Computed values

CHGNet 0.3.0 (machine-learned potential) predicts that SrAl4O7 (space group C2/c) (-3.6% uniaxial strain along [100]) has a volume of 13.3 Å³ per atom. In experiments on unstrained SrAl4O7 (C2/c), the volume is 13.03 Å³/atom (diffraction).

PBE predicts that NaAgSe (space group P4/nmm) has a volume of 22.4 Å³ per atom.

SevenNet-0+D3(BJ) (machine-learned potential) predicts that HfTi3O8 (space group P-4m2) (-0.5% biaxial strain in the (100) plane) has a volume of 12.1 Å³ per atom.

MACE-MPA-0 (machine-learned potential) gives PtPd₂Ni₃Si₃ (space group Pm) (+1% equibiaxial strain in (001)) a volume of 13.2 Å³ per atom.

PBEsol gives TaNbO₅ (space group Pm) (-1% equibiaxial strain in (001)) a volume of 13.6 Å³ per atom.

rigid-ion Morse (force field) predicts that ordered Sn₀.₅Si₀.₅O₂ (space group P2) (+2% equibiaxial strain in (001)) has a volume of 16.7 Å³ per atom.

PBEsol gives bcc W (-1% equibiaxial strain in (110)) a volume of 15.5 Å³ per atom. In experiments on unstrained W (Im-3m), the volume is 15.85 Å³/atom (298 K, diffraction).

LDA predicts that GeSi₂ (space group Imma) (6 GPa) has a volume of 19.5 Å³ per atom.

GFN1-xTB (tight binding) gives ordered Ga₀.₅Al₀.₅P (space group P4̄m2) a volume of 22.0 Å³ per atom.

PBEsol predicts that ordered Ba₁.₅Sr₁.₅MnN₃ (space group P6̄) (+4.5% equibiaxial strain in (0001)) has a volume of 21.8 Å³ per atom.

PBEsol predicts that Ba₂CuTeSe₆ (space group I4/m) has a volume of 27.7 Å³ per atom.

PBE gives CsCl-type ScRu a volume of 16.5 Å³ per atom. As measured, ScRu (Pm-3m) has a volume of 16.43 Å³/atom (diffraction).